Calculated properties

DFT-r2SCAN run on Tl12CuIn13Se26 (R3) finished: average volume per atom = 27 Å³/atom
r2SCAN+rVV10, from the optical spectrum run on B2 yttrium antimonide finished: conduction-electron plasma energy = 3.79 eV
DFT-r2SCAN run on AlBe4AsSe4 (Cmc21, no. 36), (110) face finished: surface energy per unit area = 0.4 J m-2
the Boltzmann equation for a metal (on r2SCAN's electron-phonon coupling, with PBEsol's spin-orbit correction) run on Os4Zr3Sc (Im-3m, no. 229), spin-orbit: if heavy finished: resistivity due to phonon scattering at room temperature, calculated with the r2SCAN functional and any correction for spin-orbit interaction = 3.20 uOhm cm, minimum over directions of the phonon-limited resistivity ρ at room temperature (r2SCAN, with SOC correction if any) = 3.20 uOhm cm, maximum-to-minimum directional resistivity ratio from r2SCAN with any spin-orbit coupling correction = 1.00, electron λ_mfp (300 K, r2SCAN, any SOC correction applied) = 56.7 nm, r2SCAN Drude scattering time τ of electrons at room temperature, including any SOC correction = 58.4 fs, r2SCAN square-wire resistivity ρ (w = 8 nm, T = 300 K, any SOC correction included) = 24.2 uOhm cm
DFT-r2SCAN run on UPbRb2O6 (Fm-3m, no. 225), (100) face (remark: may be polar) finished: surface energy per unit area = 0.9 J m-2
r2SCAN+rVV10 run on In6Se7 (P21/m, no. 11) finished: modulus of rigidity = 21 GPa, modulus of elasticity = 55 GPa
r2SCAN+rVV10 run on HgCaBaSb2 (Cmc21, no. 36) finished: density = 6.11 g/cc, energy above the lowest-energy combination of other phases = 86 meV per atom, cohesive energy of the solid = 3.07 eV per atom
DFT-HSE06 run on Nb2LaCaO3N3 (Pm, no. 6) finished: calculated E_gap = 2.6 eV
r2SCAN, harmonic run on AuLaBa2O6 (R-3, no. 148), element: Au finished: one-dimensional root-mean-square displacement of gold at 298 K from r2SCAN = 0.055 Å
DFT (LDA) run on Mg2LiSbP (Cmcm, no. 63) finished: compression modulus = 50 GPa
DFT-r2SCAN run on MnCoSn (Cmcm), (001) surface finished: E_vac − E_F = 4.8 eV
r2SCAN, at 300 K with vibrations run on sinoite (disilicon dinitride oxide) finished: r2SCAN volume at room temperature including vibrational effects = 11.96 Å³/atom; vs lab value: volume = 11.82 Å³/atom (diffraction)
Boltzmann equation in PET-MAD, on a structure that the potential relaxed and DFT didn't run on strontium aluminate (P21, no. 4), temperature: 300 finished: ratio of coherences' conductivity κ_C to total lattice thermal conductivity at room temperature (Boltzmann equation, machine-learned force field) = 24.00 %, four-phonon scattering fraction for heat-carrying phonons at room temperature (BTE, MLIP) = 8.0 %, phonon mean free path at 50% cumulative lattice thermal conductivity at room temperature (BTE, machine-learning potential) = 13.1 nm, 300 K lattice thermal conductivity (LTC) along a from the Peierls–Boltzmann equation using a machine-learned potential = 2.66 W/m·K, MLIP-based phonon thermal conductivity in the b direction at room temperature from Boltzmann transport theory = 2.01 W/m·K, lattice thermal conductivity along [001] at room temperature obtained by solving the BTE with MLIP force constants = 2.30 W/m·K
DFT-HSE06 run on GaZnGeN3 (P21, no. 4), temperature: 300 finished: lattice thermal conductivity along the c axis at room temperature (BTE, HSE06) = 76.72 W/m·K
r2SCAN, of the electrons alone, at long wavelengths run on ZnAl3SiN5 (Cm) finished: optical birefringence = 0.025, n = 2.132
DFT-PBEsol run on α-tungsten monoboride (I41/amd, no. 141) finished: compression modulus = 362 GPa; vs lab value: bulk modulus = 381 GPa (powder, radial X-ray diffraction in a diamond anvil cell to 36 GPa)